DFT results

1. CoCuO$_{2}$ (space group P4$_{2}$/mmc): r2SCAN+U ΔE$_{f}$ -1.00 eV atom⁻¹
2. NbAlO$_{4}$ (space group P3$_{1}$21), spin-restricted: DFT (r2SCAN) ρ$_{calc}$ 2.81 g cm⁻³, atomization energy per atom 6.54 eV atom⁻¹
3. BaRuO3 (space group P321): DFT (r2SCAN) bulk elastic modulus 82 GPa
4. Ag15Cd8Ge8BSe32 (space group P1): HSEsol computed band gap 0.68 eV
5. Mg$_{3}$Sb$_{2}$ (space group P31m): DFT-PBEsol ρ$_{calc}$ 3.37 g cm⁻³, energy above the lowest-energy combination of other phases 135 meV per atom [experiment: Mg3Sb2 (hexagonal, P-3m1): density 3.99 g/cm³ (298 K)]
6. Mg$_{4}$Sb$_{2}$O$_{9}$ (space group P$\bar{3}$c1): DFT (r2SCAN) ρ$_{calc}$ 4.98 g cm⁻³, energy above the lowest-energy combination of other phases -13 meV per atom, atomization energy per atom 4.87 eV atom⁻¹
7. TiHg2 (space group P63/mmc): DFT (r2SCAN) ρ$_{calc}$ 12.10 g cm⁻³, energy above the lowest-energy combination of other phases 128 meV per atom, atomization energy per atom 1.82 eV atom⁻¹, electronic density of states at the Fermi level N(E$_{F}$) 0.68 per eV per atom
8. Sr$_{3}$Li$_{4}$Si$_{2}$N$_{6}$ (space group Cm): DFT (r2SCAN) mean atomic volume 13.1 Å³/atom
9. Hg$_{2}$CuPd$_{2}$ (space group I4/mmm): DFT (r2SCAN) ρ$_{calc}$ 13.26 g cm⁻³, energy above the lowest-energy combination of other phases 72 meV per atom, atomization energy per atom 2.71 eV atom⁻¹, electronic density of states at the Fermi level N(E$_{F}$) 0.32 per eV per atom
10. PtYCa (space group Pnma), (201)-oriented surface: DFT (r2SCAN) work function 2.76 eV
11. VSbO$_{5}$ (space group C2/c): r2SCAN+rVV10 mean atomic volume 14.1 Å³/atom
12. Cr$_{2}$CuNa$_{2}$O$_{8}$ (space group P$\bar{1}$): r2SCAN+U+rVV10 computed band gap 1.84 eV
13. BiPd2Te3 (space group Cm): vdW-DF-cx ΔE$_{f}$ -0.33 eV atom⁻¹
14. B$_{7}$AsO$_{12}$ (space group P2$_{1}$/c): DFT (r2SCAN) net magnetization 0.00 μB per atom
15. BiLa$_{2}$LiO$_{6}$ (space group P2$_{1}$/c): hybrid DFT (HSE06) computed band gap 4.10 eV
16. W$_{2}$ZrO$_{8}$ (space group P2$_{1}$/m): r2SCAN+rVV10 ΔE$_{f}$ -2.61 eV atom⁻¹
17. HfS$_{2}$ (space group Ibam): hybrid DFT (HSE06) computed band gap 2.02 eV [experiment: HfS2 (P-3m1): band gap 2.06 eV (an indirect gap, at 20 K, by optical transmittance and thermoreflectance, on a single crystal)]
18. Mn$_{4}$NaB$_{4}$ (space group P4$_{2}$/n): DFT (r2SCAN) net magnetization 0.98 μB per atom
19. Ir$_{3}$S$_{8}$ (space group R$\bar{3}$): DFT (r2SCAN) net magnetization 0.00 μB per atom
20. BaIn2SiSe2S4 (space group P1): HSE06+D3 computed minimum direct energy gap 3.13 eV, computed band gap with SOC 2.99 eV, ρ$_{calc}$ 4.52 g cm⁻³, energy above the lowest-energy combination of other phases -2 meV per atom
21. RhFe$_{2}$BO$_{6}$ (space group Pna2$_{1}$): r2SCAN+U shear modulus G 93 GPa, modulus of elasticity 244 GPa
22. Al$_{2}$MgTeSe$_{3}$ (space group Cm), (11$\bar{1}$)-oriented surface, against: water: r2SCAN+rVV10 (remark: about 0.9 eV less on a face of like energy) semilocal ionization energy 6.02 eV, electron affinity (semilocal DFT) 4.04 eV
23. La$_{5}$YO$_{14}$N$_{2}$ (space group P$\bar{1}$): hybrid DFT (HSE06) computed minimum direct energy gap 3.31 eV
24. Sr$_{4}$Ga$_{6}$O$_{14}$ (space group R3): derived from HSE06, and from the study of self-trapping (r2SCAN, with the carrier's self-interaction removed), with any spin-orbit correction computed E$_{g}$ (incl. any SOC shift) − STH level depth 0.89 eV